PET-OMat-S (machine-learned potential) run on orthorhombic NbLa₃O₇ in Cmcm, #63, -3.6% equibiaxial strain in (001) finished: energy relative to the unstrained cell = 30.07 meV/atom, mean in-plane stress, positive in tension = -9.173 GPa
r2SCAN run on monoclinic NbTaHf₂C₄ in C2/m, #12, applied [010]–[100] shear of +3.38% finished: mean distance to the nearest neighbour = 2.233 Å, shortest distance from Ta to its first shell of neighbours = 2.215 Å, longest distance from Ta to its first shell of neighbours = 2.272 Å
PBE+D3 run on rhombohedral ordered AlP₀.₅As₀.₅ in R3m, #160 finished: lowest optical phonon at the zone centre (negative if imaginary) = 90.05 cm⁻¹
PBE run on alpha-Sn finished: volume = 37 Å³/atom [lab value: volume 34.19 Å³/atom (diffraction)]
GLLB-SC run on rhombohedral Hf₃Si₃N₈ in R3, #146 (remark: doubtful) finished: electron effective mass = 1.09 m_e
LAK run on tetragonal Ti₂SrBaO₆ in P4mm, #99 (remark: doubtful: it includes the strain energy of another functional's geometry) finished: formation energy = -3.5 eV/atom
PBE+U run on orthorhombic InGdBa₂Te₅ in Cmc2₁, #36 finished: volume = 38 Å³/atom [lab value: volume 35.32 Å³/atom (153 K, diffraction)]
PBEsol run on rhombohedral CuNiCo₂ in R3m, #160, +0.8% equibiaxial strain in (10-10) finished: lattice constant a = 2.453 Å, lattice constant c = 24.45 Å, density = 9.322 g/cm³, mean distance to the nearest neighbour = 2.431 Å, shortest distance from Ni to its first shell of neighbours = 2.453 Å, longest distance from Ni to its first shell of neighbours = 2.522 Å
PBEsol run on CeZr in R-3m (remark: doubtful) finished: volume = 24 Å³/atom
SevenNet-0 (machine-learned potential) run on Na2Li2OSe in R3m, at 6 GPa finished: volume = 15 Å³/atom
PET-MAD-S 1.6 (machine-learned potential) run on trigonal AlSc₂N₃ in P-3m1, #164, +2% [11-20] uniaxial strain finished: energy relative to the unstrained cell = 4.782 meV/atom, uniaxial stress, positive in tension = 7.328 GPa
PBE run on tetragonal Ti₂CaSrO₆ in I4mm, #107 finished: calculated smallest direct gap = 2.029 eV
PBEsol run on hexagonal ordered K₀.₅Li₀.₅S in P6₃/mmc, #194 finished: hole mass (harmonic mean over directions) = 0.983 m_e
PBE run on wurtzite CdTe (remark: without LO-TO splitting) finished: highest zone-center phonon = 139 cm-1 [lab value: CdTe (F-43m): highest zone-centre phonon 141 cm⁻¹ (Raman scattering)]
revPBE run on tetragonal In₄CuAg in I422, #97, -3% equibiaxial strain in (110) finished: density of states within about 0.2 eV of the Fermi level = 0.344 states/eV per atom
PBEsol run on monoclinic ordered Si₀.₅Sn₀.₅ in Cm, #8 finished: volume = 27 Å³/atom